{"compound": "BaFeRuS₆", "space_group": "P6̄m2", "method": "PBEsol+SOC", "N(E) within ~0.2 eV of E_F [states/eV per atom]": 0.343}
{"compound": "MgLaZn2Cd", "space_group": "I-4m2", "method": "DFT-LDA", "N(E) within ~0.2 eV of E_F [states/eV per atom]": 0.817}
{"compound": "Cu₂Pd", "space_group": "C2/m", "system": "+2.4% strain along the [100] axis, no transverse cell relaxation", "method": "DFT (r2SCAN)", "N(E) within ~0.2 eV of E_F [states/eV per atom]": 0.321, "strain-induced change in total energy [meV atom⁻¹]": 5.188, "uniaxial stress (tension positive) [GPa]": 5.239}
{"compound": "h-N₃W₂", "method": "optPBE-vdW", "N(E) within ~0.2 eV of E_F [states/eV per atom]": 0.406}
{"compound": "fluorite-type Al₂Pt", "system": "[001] axis strained uniaxially by -1.2%", "method": "hybrid DFT (HSE06)", "N(E) within ~0.2 eV of E_F [states/eV per atom]": 0.336, "average band velocity magnitude at E_F [10⁵ m/s]": 11.72, "strain-induced change in total energy [meV atom⁻¹]": 1.141, "uniaxial stress (tension positive) [GPa]": -1.706}
{"compound": "HfNi₄Si₄Ta", "space_group": "Cmmm", "system": "P = 20 GPa", "method": "r2SCAN+rVV10", "N(E) within ~0.2 eV of E_F [states/eV per atom]": 0.496}
{"compound": "1T-MnSe2", "space_group": "P-3m1", "method": "optB86b-vdW", "N(E) within ~0.2 eV of E_F [states/eV per atom]": 0.613, "average band velocity magnitude at E_F [10⁵ m/s]": 2.856, "near-E_F spin polarization [%]": -26.91, "maximum local spin moment [μB]": 2.770, "experiment": "MnSe2 (pyrite, Pa-3): ordered moment 5 μB (for Mn)"}
{"compound": "Ga₂HfZn", "space_group": "P4/mmm", "system": "in the TiZnGa₂ lattice", "method": "hybrid DFT (HSE06)", "N(E) within ~0.2 eV of E_F [states/eV per atom]": 0.199, "average band velocity magnitude at E_F [10⁵ m/s]": 10.40}
{"compound": "S₅Sn₃Te", "space_group": "P3m1", "method": "r2SCAN+rVV10", "N(E) within ~0.2 eV of E_F [states/eV per atom]": 0.149}
{"compound": "La₃OSn", "space_group": "Pm3̄m", "method": "WC", "N(E) within ~0.2 eV of E_F [states/eV per atom]": 1.011}
{"compound": "CuGe₃La₃", "space_group": "Imm2", "system": "-3% isotropic strain within the (001) plane", "method": "BLYP", "N(E) within ~0.2 eV of E_F [states/eV per atom]": 0.762}
{"compound": "CuMgPtTi", "space_group": "I4̄m2", "system": "in the MgTiIrPt lattice", "method": "r2SCAN+SOC", "N(E) within ~0.2 eV of E_F [states/eV per atom]": 0.655, "average band velocity magnitude at E_F [10⁵ m/s]": 3.075}
{"compound": "VTaCN", "space_group": "P-6m2", "method": "BEEF-vdW", "N(E) within ~0.2 eV of E_F [states/eV per atom]": 0.560, "average band velocity magnitude at E_F [10⁵ m/s]": 4.303, "ħω_p (directional average) [eV]": 5.094, "bare in-plane plasma frequency ω_p,ab [eV]": 4.320, "Drude ħω_p (c-axis component) [eV]": 6.366, "(ρλ)_avg over directions [10⁻¹⁶ Ω m²]": 8.552}
{"compound": "Mo₃Pb", "space_group": "Pm3̄n", "method": "DFT (PBEsol)", "N(E) within ~0.2 eV of E_F [states/eV per atom]": 0.644, "Voigt–Reuss–Hill shear modulus [GPa]": 91.22, "VRH-averaged elastic modulus E [GPa]": 240.8, "C11 [GPa]": 381.8, "C12 [GPa]": 143.2, "C44 [GPa]": 76.15}
{"compound": "TiNbCr4", "space_group": "F-43m", "method": "MS1", "N(E) within ~0.2 eV of E_F [states/eV per atom]": 0.593}
{"compound": "CaLuZn", "space_group": "I4mm", "system": "in the CaLaZn lattice", "method": "rMS-RPBEl", "N(E) within ~0.2 eV of E_F [states/eV per atom]": 0.862, "average band velocity magnitude at E_F [10⁵ m/s]": 3.534}
{"compound": "ordered ZrNiGe₀.₅Si₀.₅", "space_group": "P4mm", "system": "in the Nb₂Ni₂GeSi lattice", "method": "r2SCAN-L", "N(E) within ~0.2 eV of E_F [states/eV per atom]": 0.580}
{"compound": "LaMgPd₂Si", "space_group": "I4̄m2", "system": "in the MgLaPd₂Ga lattice", "method": "MS2", "N(E) within ~0.2 eV of E_F [states/eV per atom]": 0.716}
{"compound": "Au₂InPd₂Sb", "space_group": "P4̄m2", "method": "vdW-DF-cx", "N(E) within ~0.2 eV of E_F [states/eV per atom]": 0.536}
{"compound": "TaW₂", "space_group": "Cmme", "method": "LAK", "N(E) within ~0.2 eV of E_F [states/eV per atom]": 0.543}
{"compound": "VNbWC3", "space_group": "I4mm", "system": "+1.5% uniaxial strain along [100], other dimensions held", "method": "DFT (r2SCAN)", "N(E) within ~0.2 eV of E_F [states/eV per atom]": 0.465, "strain-induced change in total energy [meV atom⁻¹]": 4.238, "uniaxial stress (tension positive) [GPa]": 8.615}
{"compound": "Pt₃Ti₅", "space_group": "P4̄m2", "method": "DFT (PBEsol)", "N(E) within ~0.2 eV of E_F [states/eV per atom]": 0.764, "Voigt–Reuss–Hill shear modulus [GPa]": 86.37, "VRH-averaged elastic modulus E [GPa]": 225.6, "C11 [GPa]": 329.1, "C12 [GPa]": 122.0, "C13 [GPa]": 116.3}
{"compound": "B₄Nb₃", "space_group": "Immm", "method": "r2SCAN-L", "N(E) within ~0.2 eV of E_F [states/eV per atom]": 0.301}
{"compound": "Nb₃Ta₂W", "space_group": "R3̄m", "method": "DFT (PBEsol)", "N(E) within ~0.2 eV of E_F [states/eV per atom]": 0.438, "Voigt–Reuss–Hill shear modulus [GPa]": 75.03, "VRH-averaged elastic modulus E [GPa]": 201.2, "C11 [GPa]": 301.0, "C12 [GPa]": 150.7, "C13 [GPa]": 170.1}
{"compound": "Cu₃Zn", "space_group": "Fm3̄m", "method": "DFT (r2SCAN)", "N(E) within ~0.2 eV of E_F [states/eV per atom]": 0.280, "average band velocity magnitude at E_F [10⁵ m/s]": 12.13}
{"compound": "BaSi₂", "space_group": "I4₁/amd", "method": "DFT (PBEsol)", "N(E) within ~0.2 eV of E_F [states/eV per atom]": 0.308, "(ρλ)_avg over directions [10⁻¹⁶ Ω m²]": 29.53, "(ρλ)_ab [10⁻¹⁶ Ω m²]": 25.99, "ρ_0 × λ (∥ c) [10⁻¹⁶ Ω m²]": 40.59}
{"compound": "L21 Fe₂GaMn", "method": "hybrid DFT (HSE06)", "remark": "not the ground state", "N(E) within ~0.2 eV of E_F [states/eV per atom]": 0.612, "near-E_F spin polarization [%]": -64.69, "maximum local spin moment [μB]": 4.045}
{"compound": "γ′-AlNi₃", "space_group": "Pm3̄m", "system": "[001] axis strained uniaxially by +2%", "method": "optB86b-vdW", "N(E) within ~0.2 eV of E_F [states/eV per atom]": 0.917, "average band velocity magnitude at E_F [10⁵ m/s]": 2.384, "near-E_F spin polarization [%]": -40.20, "maximum local spin moment [μB]": 0.251, "strain-induced change in total energy [meV atom⁻¹]": 1.815, "uniaxial stress (tension positive) [GPa]": 2.752, "experiment": "unstrained AlNi3 (cubic Cu3Au type (L1_2), Pm-3m): ordered moment 0.075 μB (for Ni, magnetisation)"}
{"compound": "Sc₂Si", "space_group": "P3̄m1", "method": "HISS", "N(E) within ~0.2 eV of E_F [states/eV per atom]": 0.531, "average band velocity magnitude at E_F [10⁵ m/s]": 2.671}
{"compound": "BiSc₄Te₄", "space_group": "C2/m", "method": "vdW-DF-cx", "N(E) within ~0.2 eV of E_F [states/eV per atom]": 0.374}
{"compound": "AuNiYZn", "space_group": "R3m", "method": "DFT-LDA", "N(E) within ~0.2 eV of E_F [states/eV per atom]": 0.537, "average band velocity magnitude at E_F [10⁵ m/s]": 5.365}
{"compound": "Au₂GaY₃", "space_group": "P4/mmm", "system": "[100] axis strained uniaxially by -0.75%", "method": "DFT (r2SCAN)", "N(E) within ~0.2 eV of E_F [states/eV per atom]": 0.524, "strain-induced change in total energy [meV atom⁻¹]": 0.234, "uniaxial stress (tension positive) [GPa]": -0.631}